| compound | symmetry | system | method | remark | average volume per atom [Å³/atom] | measured |
|---|---|---|---|---|---|---|
| TiBiFe2O6 | R3 | +2% biaxial strain in the (0001) plane | CHGNet 0.3.0 (machine-learned potential) | - | 12.3 | - |
| Nd2NiO4 | I4/mmm | at 6 GPa | rigid-ion Morse (force field) | not the ground state | 13.0 | Nd2NiO4 (I4/mmm) at ambient pressure: volume 12.96 Å³/atom (diffraction) |
| HfTiO4 | C2/m, No. 12 | - | SevenNet-0 (machine-learned potential) | - | 13.1 | - |
| In3GaSe3S | P3m1, No. 156 | -1.2% biaxial strain in the (0001) plane | PBE+D3(BJ) | - | 26.8 | - |
| TaWN2 | P-6m2, No. 187 | -1.5% biaxial strain in the (10-10) plane | PET-MAD-S 1.6 (machine-learned potential) | - | 10.3 | - |
| GeBiGaTe4 | P2, No. 3 | - | LDA | - | 30.8 | - |
| CoPt2NiSi4 | Pm | - | r²SCAN | - | 13.4 | - |
| GeSi7 | Amm2, No. 38 | - | PET-OMat-S (machine-learned potential) | - | 20.8 | - |